Calculated properties

According to DD-RSH-CAM, the V_Ga⁰ defect in Ga2Sr3As4 [C2/c, no. 15] (36-site supercell) has a calculated largest gap near EF of 0.570 eV, a calculated energy gap between occupied and unoccupied states of 0.455 eV, a total magnetic moment per cell of 1 μ_B and a maximum spin magnetic moment on a single atom of 0.319 μ_B. According to DFT-LDA, the Ba_K defect (site 3 of 3) in potassium sulphite [P-3m1, no. 164] (on 1 of 12 sublattice sites) (remark: doubtful: the cell's symmetry or starting geometry may have kept it from a lower structure) has a calculated largest gap near EF of 4.166 eV and a calculated energy gap between occupied and unoccupied states of 0.000 eV. At the DD-r2SCANH level, the Se_S defect (next to 2 Au) in AuLaS2 [Pc, no. 7] (on 1 of 16 sublattice sites) shows a calculated largest gap near EF of 3.062 eV and a calculated energy gap between occupied and unoccupied states of 3.062 eV. At the HSE level, Nb2O5 [C2/m] shows a calculated largest gap near EF of 4.029 eV and a calculated energy gap between occupied and unoccupied states of 4.029 eV. In the lab, Nb2O5 (phase not stated) shows a band gap of 3.4 eV (approximate). According to M05-2X, corundum-type indium sesquioxide [R-3c, no. 167] has a calculated largest gap near EF of 6.474 eV and a calculated energy gap between occupied and unoccupied states of 6.474 eV. As measured, it has an optical gap of 3.08 eV (rhombohedral (corundum-type), from the matched diffraction card and hexagonal indexing, powder, UV-visible absorption). According to WC, the Al_Ga defect in orthorhombic perovskite lanthanum gallium oxide (dopant: Al, 25%) has a calculated largest gap near EF of 4.045 eV and a calculated energy gap between occupied and unoccupied states of 4.045 eV. Experimentally, undoped LaGaO3 (Pnma) has a band gap of 4.4 eV. According to r2SCAN+rVV10, ordered CsLi2As0.5Sb0.5 [Pmm2, no. 25] has a calculated largest gap near EF of 1.058 eV and a calculated energy gap between occupied and unoccupied states of 1.058 eV. According to HSE, VNbO4 [P2/c] has a calculated largest gap near EF of 2.439 eV, a calculated energy gap between occupied and unoccupied states of 2.439 eV and a maximum spin magnetic moment on a single atom of 1.646 μ_B. According to GGA-PBEsol, cadmium(II) sulfide [Cm, no. 8] has a calculated largest gap near EF of 1.037 eV and a calculated energy gap between occupied and unoccupied states of 1.037 eV. Experimentally, CdS (wurtzite, P63mc) has a band gap of 2.45 eV. At the HSE level, X2-Sc2SiO5 [C2/c] shows a calculated largest gap near EF of 6.395 eV and a calculated energy gap between occupied and unoccupied states of 6.395 eV. At the HSE level, the Au_Zn defect in ZnBa2O3 [C2/c, no. 15] (on 1 of 4 sublattice sites) shows a calculated largest gap near EF of 2.345 eV, a calculated energy gap between occupied and unoccupied states of 1.621 eV, a total magnetic moment per cell of 1 μ_B and a maximum spin magnetic moment on a single atom of 0.362 μ_B. According to HISS, RbMgCl3 [Pm-3m] has a calculated largest gap near EF of 6.580 eV and a calculated energy gap between occupied and unoccupied states of 6.580 eV. According to SCAN+rVV10, the Zn_C defect in CN [Pnnm, no. 58] (on 1 of 16 sublattice sites) (remark: doubtful) has a calculated largest gap near EF of 1.927 eV. According to r²SCAN, a neutral Ge vacancy (next to 3 As and 1 Ge) in Ge3As2P [C2/m] (36-atom cell) (remark: doubtful: the cell, or its vacuum, may be too small for this result) has a calculated largest gap near EF of 0.238 eV and a calculated energy gap between occupied and unoccupied states of 0.000 eV. At the GGA-PBEsol level, the Mo_Si defect in HP3-silicon(IV) sulfide (on 1 of 8 sublattice sites) shows a calculated largest gap near EF of 1.457 eV and a calculated energy gap between occupied and unoccupied states of 0.122 eV. According to r2SCAN+SOC, the Ag_V defect in zircon lutetium vanadate (dopant: Ag, 25%) has a calculated largest gap near EF of 2.358 eV and a calculated energy gap between occupied and unoccupied states of 0.293 eV. As measured, undoped LuVO4 (I41/amd) has a band gap of 3.79 eV (normal-incidence reflectance maximum). According to RS-DDH, the Zn_Hg defect in Hg2CdS3 [C2, no. 5] (on 1 of 8 sublattice sites) has a calculated largest gap near EF of 2.150 eV and a calculated energy gap between occupied and unoccupied states of 2.150 eV. According to r²SCAN, the Fe_Ge defect in Ti2GeO6 [C2/c, no. 15] (on 1 of 4 sublattice sites) has a calculated largest gap near EF of 1.329 eV and a calculated energy gap between occupied and unoccupied states of 1.329 eV. According to v2-sregTM, the Ba_Rb defect in CuKRbAs [P2_1/m, no. 11] (on 1 of 8 sublattice sites) has a calculated largest gap near EF of 1.111 eV and a calculated energy gap between occupied and unoccupied states of 0.000 eV. At the BLYP level, Ba substituting for Lu in Lu2Si2O7 [C2/m] (1 in 6) shows a calculated largest gap near EF of 4.877 eV and a calculated energy gap between occupied and unoccupied states of 0.000 eV. In experiments on undoped Lu2Si2O7 (C2/m), the optical gap is 7.15 eV (10 K, exciton peak in synchrotron VUV luminescence excitation). According to HSE12s, Mg substituting for Hg in CdHgTe2 [P3m1] (1 in 9) has a calculated largest gap near EF of 0.867 eV and a calculated energy gap between occupied and unoccupied states of 0.867 eV. According to M05-2X, the O_i⁰ defect in ThSrK2Se4 [P2/m, no. 10] (32-site supercell) has a calculated largest gap near EF of 5.289 eV and a calculated energy gap between occupied and unoccupied states of 5.289 eV. At the HISS level, the Sr_Ac defect in ScAcO3 [Imma, no. 74] (on 1 of 8 sublattice sites) shows a calculated largest gap near EF of 6.515 eV, a calculated energy gap between occupied and unoccupied states of 0.000 eV, a total magnetic moment per cell of 1 μ_B and a maximum spin magnetic moment on a single atom of 0.114 μ_B. According to GGA-PBEsol, the Sb_Sc defect in orthorhombic perovskite yttrium orthoscandate (on 1 of 8 sublattice sites) has a calculated largest gap near EF of 2.085 eV and a calculated energy gap between occupied and unoccupied states of 2.085 eV. In experiments on YScO3 (phase not stated), the band gap is 5.8 eV (film, co-sputtered on Ge). According to HSE, an ultrathin sheet of BiYO2I2 has a calculated largest gap near EF of 2.671 eV and a calculated energy gap between occupied and unoccupied states of 2.671 eV. According to DD-r2SCANH, Br substituting for I in Zn2NI [Pnma] (1 in 8) has a calculated largest gap near EF of 3.348 eV and a calculated energy gap between occupied and unoccupied states of 3.348 eV. According to mBEEF, Ga4InCuSe8 [P-42m, no. 111] has a calculated largest gap near EF of 0.780 eV and a calculated energy gap between occupied and unoccupied states of 0.780 eV. According to HSE12, dimagnesium tricarbide [C2/m, no. 12] has a calculated largest gap near EF of 2.629 eV and a calculated energy gap between occupied and unoccupied states of 2.629 eV. According to r2SCAN50, the V_O⁰ defect (next to 2 Li, 1 Nb and 1 Ta) in ordered LiTa0.5Nb0.5O3 [Pmm2, no. 25] (40-site supercell) has a calculated largest gap near EF of 3.562 eV, a calculated energy gap between occupied and unoccupied states of 3.155 eV, a total magnetic moment per cell of 2 μ_B and a maximum spin magnetic moment on a single atom of 0.514 μ_B. According to CAM-B3LYP, the V_Cl⁰ defect in Cu2BeCl4 [I-42m, no. 121] (35-site supercell) (remark: doubtful) has a calculated largest gap near EF of 4.022 eV. At the HSE06+SOC level, CdCs3Br5 [I4/mcm, no. 140] shows a calculated largest gap near EF of 4.203 eV and a calculated energy gap between occupied and unoccupied states of 4.203 eV. At the mBEEF level, IrFr4O4 [C2/m, no. 12] (remark: not the ground state) shows a calculated largest gap near EF of 0.732 eV and a calculated energy gap between occupied and unoccupied states of 0.732 eV.